| formula | space group | system | functional | remark | result | measured |
|---|---|---|---|---|---|---|
| Sc₃S₂ | #166 | - | DFT (r2SCAN) | - | magnetic moment 0.17 μ_B/atom | - |
| shandite-type Pd₃Pb₂S₂ | - | - | r2SCAN+rVV10 | - | unscreened plasma frequency along a 1.73 eV; ħω_p,b 1.73 eV; Drude plasma frequency for E ∥ c 2.12 eV; largest principal plasma frequency 2.12 eV | - |
| Ba₃Sr₃Sb₂N₂ | #194 | - | DFT (r2SCAN) | - | calculated minimum vertical gap between the valence and conduction bands 1.03 eV | - |
| Sr₂La₂O₅ | #63 | - | r2SCAN, harmonic | - | minimum optical phonon frequency at q = 0 (r2SCAN, imaginary given as negative) -6 cm-1; frequency of the top phonon branch at Γ at the r2SCAN level, ignoring LO-TO splitting 513 cm-1; softest cell-doubling zone-boundary phonon in r2SCAN (imaginary frequencies given as negative) -4 cm-1; max. phonon freq. (r2SCAN) 514 cm-1 | - |
| Li₂Ca₂Si₅O₁₃ | #2 | - | DFT (r2SCAN) | - | E_f -3.06 eV atom⁻¹ | - |
| GaSnO2 | R-3m | - | Ziman's formula (on r2SCAN's electron-phonon coupling, with PBEsol's spin-orbit correction) | - | relative increase in electron-phonon resistivity with temperature at 300 K in r²SCAN (spin-orbit correction included, if any) 0.371 % per K | - |
| LaMg₈Al₄ | #139 | - | G₀W₀@r2SCAN | - | inelastic lifetime τ of 2 eV electrons in the G0W0 approximation 9.1 fs; single-shot GW inelastic MFP of excited electrons at 2 eV 1.5 nm; single-shot GW inelastic MFP of excited electrons at 5 eV 0.7 nm; inelastic lifetime τ of 2 eV holes in the G0W0 approximation 6.3 fs; hole IMFP at 2 eV (G0W0) 4.3 nm | - |
| Lu₃Au₃Sb₄ | #220 | temperature: 600, bands: hse06, doping: 19 | Boltzmann transport at a constant relaxation time (r2SCAN's bands fitted to HSE06's, without spin-orbit coupling) | - | thermopower at n = 10¹⁹ cm⁻³ and T = 600 K within the constant scattering time approximation -379 μV/K; conductivity mass of electrons (n = 10¹⁹ cm⁻³, T = 600 K) 0.28 mₑ; Fermi surface complexity factor at an electron concentration of 10¹⁹ cm⁻³ and 600 K 6.1; n-type PF_max (600 K, τ = 10 fs) 37.3 μW/(cm K²); n-type PF_max (best axis, 600 K, τ = 10 fs) 37.3 μW/(cm K²); ratio of the maximum n-type power factor along the best axis to the worst-axis power factor at the same carrier concentration and 600 K 1.0 | - |
| MgZnS2 | Pna21 | temperature: 600, bands: hse06, carriers: holes, doping: 19 | AMSET without the carriers' screening of phonons (r2SCAN's bands fitted to HSE06's, with spin-orbit coupling) | - | p-type Seebeck coefficient S (10¹⁹ cm⁻³, 600 K, AMSET) 500 μV/K; peak thermoelectric power factor (PF) for holes calculated with AMSET at 600 K 7.9 μW/(cm K²); p-type PF_max (AMSET, best axis, 600 K) 9.1 μW/(cm K²); p-type power factor anisotropy at 600 K (AMSET, best-axis peak over worst-axis value at the same doping) 1.4; maximum p-type thermoelectric figure of merit at 600 K (assumed κL) 0.35 | - |
| Aurivillius-phase SrBi₄Ti₄O₁₅ | #36 | - | r2SCAN+rVV10 | - | V/N 12.5 Å3/atom | - |
| Fe₄Ni₁₅Al | #123 | - | DFT (r2SCAN) | - | magnetic moment 1.12 μ_B/atom | - |
| thortveitite-type In₂Si₂O₇ | - | temperature: 300, mass of: O, mass: 4.0 | Boltzmann equation in r2SCAN, with O's mass set to 4 | - | off-diagonal share of the phonon thermal conductivity at 300 K from r2SCAN Boltzmann transport with one atomic species assigned a different mass 1.07 %; four-phonon scattering fraction for heat-carrying modes at 300 K from the Boltzmann transport equation with r2SCAN and an altered atomic mass for one element 6.6 %; phonon MFP at 50% κL accumulation at 300 K from the r2SCAN BTE with the atomic mass of one element modified 158.6 nm; lattice thermal conductivity along the a axis at 300 K from the Boltzmann transport equation in r2SCAN with the atomic mass of one element changed 14.94 W m-1 K-1; b-direction κph at 300 K from the Peierls–Boltzmann equation at the r²SCAN level, with one element assigned a different atomic mass 15.11 W m-1 K-1; phonon thermal conductivity in the c direction at 300 K from the BTE with r2SCAN force constants and one element assigned a different mass 20.72 W m-1 K-1 | - |
| TmZnAsO | P4/nmm | - | hybrid DFT (HSE06) | 4f levels left out | calculated band gap Eg 1.73 eV | - |
| BaSc₂Si₃O₁₀ | #11 | - | DFT (r2SCAN) | - | mass density 3.93 g/cc; formation energy ΔEcp relative to the most competing phases -6 meV/atom; cohesion energy 6.67 eV atom⁻¹ | - |
| Co₉Ge₄B₂ | #121 | (321) facet | DFT (r2SCAN) | - | surface energy 1.89 J/m^2 | - |
| ZnSe₂ | #113 | - | hybrid DFT (HSE06) | - | calculated band gap Eg 1.93 eV | - |
| ScVCl6 | P-31c | - | DFT (r2SCAN) | - | V/N 25.9 Å3/atom | - |
| tetragonal BaO₂ | #139 | - | PBE0 | without LO-TO splitting | highest Γ-point phonon frequency 962 cm-1 | highest zone-centre phonon 843 cm⁻¹ (powder, Raman) |
| Heusler Fe₂VSi | - | - | r2SCAN, with independent particles | - | Im(ñ) of the film at 365 nm 3.42; optical constant n of the film at a wavelength of 365 nm 2.58 | - |
| Mn₈Rh | #139 | - | DFT (r2SCAN) | - | modulus of elasticity in shear 67 GPa; Young's modulus 160 GPa | - |
| chalcopyrite MgSiAs₂ | - | - | Boltzmann equation in the hybrid HSE06 | - | relative coherence contribution to the lattice thermal conductivity at 300 K (BTE, HSE06) 0.63 %; ratio of largest to smallest principal lattice thermal conductivity at 300 K from the phonon Boltzmann equation at the HSE06 level 1.00; phonon thermal conductivity κph in the direction where it is lowest, from the Boltzmann equation with HSE06 at 300 K 19.94 W m-1 K-1; mean relative phonon linewidth at 300 K (BTE, HSE06) 0.53 %; HSE06 lattice thermal conductivity κ_lat at 300 K, averaged over x, y and z 19.97 W m-1 K-1 | - |
| MgAg₃Sn | #63 | (111) facet | DFT (r2SCAN) | - | surface energy 0.77 J/m^2 | - |
| Y₂SnSe | #141 | - | r2SCAN+rVV10 | - | V/N 27.0 Å3/atom | - |
| NaLaScSbO₆ | #7 | - | DFT (r2SCAN) | - | largest principal value of the r2SCAN BTE lattice thermal conductivity tensor at 300 K 3.66 W m-1 K-1 | - |
| Mg2ZnAs2 | P3m1 | - | ensemble Monte Carlo (on r2SCAN's valleys corrected by HSE06) | with couplings borrowed from higher states | electron v_avg from x = 0 to 50 nm under an applied field of 100 kV/cm 1.35 10⁷ cm/s; electron vd (100 kV/cm) 0.99 10⁷ cm/s | - |
| Ag₂BeGeSe₄ | #82 | carriers: holes, per-atom: 0.1 | DFT (PBEsol) | - | Tc at a hole doping level of 0.1 per atom 0.3 K; superconducting transition temperature from anisotropic theory with 0.1 holes per atom 0.4 K; electron-phonon coupling constant λ at a doping of 0.1 holes per atom 0.38; logarithmic average phonon frequency ω_log at 0.1 holes per atom 9.9 meV | - |
| Na₂ZrTe₃ | #12 | temperature: 300, mass of: Zr, mass: 12.0 | Boltzmann equation in the hybrid HSE06, with Zr's mass set to 12 | - | direction-averaged lattice thermal conductivity κ_lat at 300 K from the HSE06 phonon BTE with one element's atomic mass altered 0.94 W m-1 K-1; maximum directional κ_lat at T = 300 K from the phonon BTE with HSE06 force constants and an artificial mass for one element 1.14 W m-1 K-1; smallest principal value of the HSE06 BTE lattice thermal conductivity tensor at 300 K with the mass of one element artificially altered 0.65 W m-1 K-1; κL,max/κL,min at 300 K (HSE06 phonon BTE, mass of one element altered) 1.75; HSE06-BTE mean phonon thermal conductivity κph at 300 K with no isotope disorder and the mass of one element substituted 0.94 W m-1 K-1; HSE06-BTE average phonon linewidth normalized by frequency at 300 K with mass substitution on one element 7.30 % | - |
| chalcopyrite MgSnP₂ | - | - | HSE06+D3 | - | V/N 24.0 Å3/atom | - |
| SbTeI | C2/m | - | hybrid DFT (HSE06) | - | calculated minimum vertical gap between the valence and conduction bands 1.62 eV | - |
| ZrVCl₆ | #163 | - | Boltzmann equation in r2SCAN+U+rVV10 | - | relative contribution of phonon coherences to the lattice thermal conductivity at 300 K (BTE, r2SCAN+U) 6.97 %; average phonon linewidth-to-frequency ratio at 300 K from r2SCAN+U+vdW 1.8 % | - |
| PbTi₂O₆ | #12 | - | Meep, on r2SCAN with the gap of HSE06 | - | flat-lens zone efficiency η under 633 nm illumination 60.3 % | - |
| V₃Zn | #65 | (001) facet | DFT (r2SCAN) | - | surface energy 2.00 J/m^2 | - |